| Compound | Space group | Theory | Volume per atom [Å^3/atom] | measured |
|---|---|---|---|---|
| tetragonal ordered Ba₀.₇₅Ca₀.₂₅Ag | P4/mmm | DFT (r2SCAN) | 31.6 | - |
| tetragonal Gd₂CoGa₈ | P4/mmm | DFT (r2SCAN) | 17.9 | - |
| rhombohedral Fe₂Cr(PO₄)₃ | R3̄c | r²SCAN+U | 11.7 | - |
| triclinic RbCeCuBr₆ | P1̄ | r²SCAN+rVV10 | 35.7 | - |
| tetragonal Sc₂Zn₂Sn | P4/mbm | DFT (r2SCAN) | 19.5 | - |
| tetragonal Ti₂WP₂ | P4/mbm | DFT (r2SCAN) | 14.1 | - |
| Li2YPaSe4 | P2/m | DFT (r2SCAN) | 23.4 | - |
| rhombohedral BaAu₂In | R3̄m | DFT (r2SCAN) | 27.8 | - |
| monoclinic Cs₃NdHo₂Se₆ | C2/m | r²SCAN+rVV10 | 32.4 | - |
| tetragonal MgMnPd₂ | P4/mmm | DFT (r2SCAN) | 15.3 | - |
| orthorhombic Na₂PbInCl₅ | Cmc2₁ | r²SCAN+rVV10 | 28.5 | - |
| hexagonal Zr₃Ni₂RhGa₃ | P6̄2m | DFT (r2SCAN) | 16.1 | - |
| tetragonal Cs₂CaYbAs₂ | P4̄m2 | r²SCAN+rVV10 | 35.9 | - |
| monoclinic RbSiAsS₄ | P2₁/m | r²SCAN+rVV10 | 25.7 | - |
| cubic TaNi₅ | F4̄3m | DFT (r2SCAN) | 11.6 | - |
| orthorhombic Mg₁₄MnFeO₁₆ | Pmmm | r²SCAN+U | 9.5 | - |
| monoclinic Cu₂Cd(SeO₃)₂Cl₂ | C2/c | r²SCAN+U | 15.5 | - |
| La2Rh4CuP3 | P-4m2 | DFT (r2SCAN) | 16.9 | - |
| orthorhombic ErAuAl | Pnma | DFT (r2SCAN) | 20.2 | - |
| orthorhombic CoIr₃ | Pmm2 | DFT (r2SCAN) | 13.6 | - |
| monoclinic RbKLiI₃ | C2/m | r²SCAN+rVV10 | 40.7 | - |
| TiSiSe | P4/nmm | DFT (r2SCAN) | 17.5 | - |
| Rb2BaCdSb2 | Pmc21 | r²SCAN+rVV10 | 36.9 | - |
| Mn6GaC | R-3 | DFT (r2SCAN) | 12.9 | - |
| tetragonal Ta₃Nb₄Mn | P4/mmm | DFT (r2SCAN) | 17.4 | - |
| CaAsO3 | P-1 | DFT (r2SCAN) | 14.5 | - |
| orthorhombic NbVFe | Imma | DFT (r2SCAN) | 14.2 | - |
| monoclinic VAu | C2/m | DFT (r2SCAN) | 15.9 | - |
| cubic Cs₂KLuCl₆ | Fm3̄m | r²SCAN+rVV10 | 33.0 | - |
| orthorhombic Hf₆C₄P | Cmcm | DFT (r2SCAN) | 14.2 | - |
| NiAs-type TiSb | - | DFT (r2SCAN) | 22.0 | volume 22.91 Å³/atom (diffraction) |
| orthorhombic La₄AsP₂ | Cmcm | r²SCAN+rVV10 | 29.4 | - |